crystal & space group & case & method & result & measured \\
\hline
Cs$_{2}$H$_{2}$Hg$_{3}$OI$_{8}$ & P1 & - & HSE06 & computed maximum gap around the Fermi energy 2.752 eV; computed ε(lowest unoccupied) − ε(highest occupied) 2.752 eV & - \\
K2Na2SSe & P4mm & Te substituting for S, 1 in 4 & HSE06 & computed maximum gap around the Fermi energy 3.042 eV; computed ε(lowest unoccupied) − ε(highest occupied) 3.042 eV & - \\
ordered CuGaS$_{1.5}$Te$_{0.5}$ & C2 & - & r²SCAN+rVV10 & computed maximum gap around the Fermi energy 0.952 eV; computed ε(lowest unoccupied) − ε(highest occupied) 0.952 eV & - \\
Zn$_{2}$SnSi$_{2}$O$_{8}$ & C2/m & - & PBEsol+D3(BJ) & computed maximum gap around the Fermi energy 1.766 eV; computed ε(lowest unoccupied) − ε(highest occupied) 1.766 eV & - \\
CdGePAs & Cc & Se replacing P ($\mathrm{Se_{P}}$), 1 of 8 replaced & HSE06 & computed maximum gap around the Fermi energy 0.737 eV; computed ε(lowest unoccupied) − ε(highest occupied) 0.000 eV & - \\
Cd$_{2}$ZnSSe$_{2}$ & P3m1 & neutral H in an interstitial position ($\mathrm{H_{i}}$), 36-atom host supercell & HSE06 & computed maximum gap around the Fermi energy 1.316 eV; computed ε(lowest unoccupied) − ε(highest occupied) 0.000 eV & - \\
NaAuI$_{4}$O$_{12}$ & P1 & W replacing I ($\mathrm{W_{I}}$) (site 2 of 4), 1 of 8 replaced & HISS & computed maximum gap around the Fermi energy 2.550 eV; computed ε(lowest unoccupied) − ε(highest occupied) 2.550 eV; total spin magnetic moment of the cell 1 μ_B; largest local magnetic moment (spin contribution) 0.604 μ_B & undoped NaAuI4O12 (P1): band gap = 2.6 eV \\
Ta2O5 & Cmmm & S substituting for O (site 3 of 3), 1 in 30 & HSE06 & computed maximum gap around the Fermi energy 2.785 eV; computed ε(lowest unoccupied) − ε(highest occupied) 2.785 eV & Ta2O5 (phase not stated): band gap = 4.0 eV (n-type) \\